Simulation summary

Compound & Symmetry & System & Functional & Calculated minimum direct energy gap [eV] & experimental value \\
\hline
(1 1 0)-oriented rock salt SrTe surface & - & 7.0 Å film & HSE06@PBE & 1.732 & bulk SrTe (Fm-3m): smallest direct gap = 3.6 eV (optical spectroscopy) \\
PbSnO$_{2}$ & No. 129 & - & HSE06@PBE & 2.390 & - \\
YOI & No. 129 & isolated sheet, 1 layer & PBE0@PBE & 5.854 & - \\
MoWSe$_{4}$ & No. 8 & isolated sheet, 2 layers & rev-vdW-DF2 & 1.367 & bulk MoWSe4 (alloy, P63/mmc): smallest direct gap = 1.6 eV (80 K, reflectance) \\